Computed values

Zn4Th (I4/mmm, no. 139), (1 0 0) face, slab thickness = 8.4 Å; r2SCAN; mean nearest-neighbour (NN) spacing: 2.624 Å; film thickness measured between the outermost atomic centers: 6.463 Å; min. internuclear distance: 2.382 Å
Fe3Ge (Fm-3m, no. 225); LDA; DOS near EF (about ±0.4 eV): 0.939 states/eV per atom; spin polarization P close to the Fermi level: -14.98 %; highest spin moment of any atom: 2.573 μ_B [experiment: Fe3Ge (Pm-3m): ordered moment 2.2 μB (for Fe, magnetization and Mossbauer spectroscopy)]
ZnMg3S3Te (Pm, no. 6); PBEsol; Debye temperature from elastic wave velocities: 274.9 K; hole effective mass mh* harmonically averaged over directions: 0.376 m₀
Co2BaSi2, (101) thin film, about 11 Å thick, orientation given in the ordered crystal's axes, with germanium in place of the outermost silicon; r2SCAN; magnetization M: 0.22 μB per atom
VNbLi2Se4 (P-6m2, no. 187); vdW-DF3-opt1; hole effective mass mh* harmonically averaged over directions: 0.974 m₀
Ni8Sb (I4/mmm, no. 139), neutral missing Ni atom (next to 11 Ni and 1 Sb), 27-site supercell; PBEsol+DMFT; largest local d moment surviving at long times in the paramagnet: 0.310 μ_B; largest instantaneous d-shell moment m_inst: 1.038 μ_B
Zn2AuPt3 (P4/mmm, no. 123), (1 1 0) face, slab thickness = 10.1 Å; HSE06 (remark: doubtful: it includes the strain energy of another functional's geometry); surface energy: 1.53 J m-2
SnCd2MgO4 (Amm2, no. 38), neutral Mg interstitial, 32-site supercell; MS1 (remark: doubtful); cell spin magnetic moment: 0.222 μ_B; highest spin moment of any atom: 0.051 μ_B
InSc2N (R-3m, no. 166), neutral missing Sc atom, supercell size: 28 atoms, reference: pure elements; MACE-MPA-0 (machine-learned potential); formation energy E_f: 2.53 eV
RuSrBa2O6 (I4/m, no. 87), N-on-O substitution (6-fold site), 1 in every 24 substituted; PBEsol (remark: not the ground state); substitution energy: 3.51 eV
Sc3Si (Pnma); PBEsol; heat of formation: -0.48 eV atom⁻¹
Hf2Cr3Al (R-3m), Zn substituting for Al, 1 in 4; r2SCAN+SOC; DOS near EF (about ±0.4 eV): 1.043 states/eV per atom